DFT results

PET-OMat-S+D3(BJ) (machine-learned potential) gives AgAuS in P1 (P1 order with 62% unlike pairs) a volume of 22.4 Å³/atom. r²SCAN gives CuInOTe in P4/nmm a volume of 18.4 Å³/atom. When unstrained Ga5IrU (P4/mmm) is measured, the volume is 17.96 Å³/atom (diffraction). SevenNet-0 (machine-learned potential) predicts that Ga5IrU in P4/mmm (uniaxially strained by +0.5% along [100]) has a volume of 18.3 Å³/atom. r²SCAN gives MnFeCo4Ga2 in R3m (R3m order with 50% unlike pairs) a volume of 11.6 Å³/atom. r²SCAN+D3(BJ) gives La2GeBr2 in R-3m a volume of 33.6 Å³/atom. r²SCAN gives NbCu2CoAl2 in Pmma (+2% uniaxial strain along [010]) a volume of 13.1 Å³/atom. As measured, Mn5Si2 (P41212) has a volume of 12.35 Å³/atom (diffraction). GGA-PBEsol gives Mn5Si2 in C2/m a volume of 10.6 Å³/atom. PET-OMat-S (machine-learned potential) predicts that Al7AsSb6 in I-4m2 has a volume of 29.2 Å³/atom. r²SCAN+D3(BJ) predicts that ordered Mo0.25W0.75Te2 in Cc has a volume of 26.0 Å³/atom. When unstrained Al2Au (Fm-3m) is measured, the volume is 18.00 Å³/atom (diffraction). MACE-MPA-0 (machine-learned potential) predicts that purple plague (Al2Au) (uniaxially strained by +2% along [110]) has a volume of 18.7 Å³/atom. SOGGA11 gives Sr2ZnPBi in Cmc21 a volume of 31.1 Å³/atom. GGA-PBEsol gives Co5Fe2Ni5 in C2/m (under biaxial strain of +0.5% in the (010) plane) a volume of 10.6 Å³/atom. r²SCAN gives Cs3I2ORb in Immm a volume of 45.7 Å³/atom. GGA-PBEsol gives K2AgCl in Cmcm a volume of 33.0 Å³/atom. PET-OMat-S (machine-learned potential) gives BiGeTa in P4/nmm a volume of 20.8 Å³/atom. LAK gives AtTl in Fm-3m a volume of 49.0 Å³/atom. HSE gives P4Rb4TiZr in I222 a volume of 33.4 Å³/atom. r²SCAN gives O9Sr3Ta2Zr in P-3m1 a volume of 13.5 Å³/atom. HSE06+D3 gives Ga2In4Se3Te3 in P3m1 (under biaxial strain of +2.4% in the (0001) plane) a volume of 32.3 Å³/atom. As measured, C8H16N2O8S2 (P-1) has a volume of 9.32 Å³/atom (295 K, diffraction). rVV10 gives C8H16N2O8S2 in P-1 a volume of 9.0 Å³/atom. r²SCAN gives Zn2Sc3AlO8 in R-3m a volume of 11.3 Å³/atom. GGA-PBEsol predicts that Ca2MnO4 in I4/mmm (remark: not the ground state) has a volume of 11.4 Å³/atom. GGA-PBEsol predicts that ZrNb6Au in Amm2 has a volume of 17.9 Å³/atom. rev-vdW-DF2 predicts that Mo2NbS8Sn in P-6m2 has a volume of 19.3 Å³/atom. MACE-MPA-0+D3(BJ) (machine-learned potential) predicts that Hg2Mg3SeTe4 in R3m (under biaxial strain of +2% in the (0001) plane) has a volume of 33.5 Å³/atom. SevenNet-0 (machine-learned potential) gives Co3CuMo3 in R3m (under 16 GPa) a volume of 12.4 Å³/atom. r²SCAN predicts that BeSe2 in Pa-3 (under 2 GPa) has a volume of 17.0 Å³/atom. HISS predicts that Ti2ZnGa3 in Cmmm (-1.5% uniaxial strain along [100]) has a volume of 15.0 Å³/atom. AM05 predicts that Al3CuNi2 in P3m1 has a volume of 12.8 Å³/atom. In experiments on CoPt (P4/mmm) at ambient pressure, the volume is 13.34 Å³/atom (diffraction). GGA-PBEsol predicts that CoPt in Pmma (under 20 GPa) has a volume of 12.1 Å³/atom. PET-OMAD-S+D3(BJ) (machine-learned potential) predicts that Br2I2Sn in C2/c (under 2 GPa) has a volume of 31.6 Å³/atom. Experimentally, O49W18 (P2/m) has a volume of 13.16 Å³/atom (diffraction). r²SCAN gives Magnéli phase O49W18 a volume of 13.2 Å³/atom.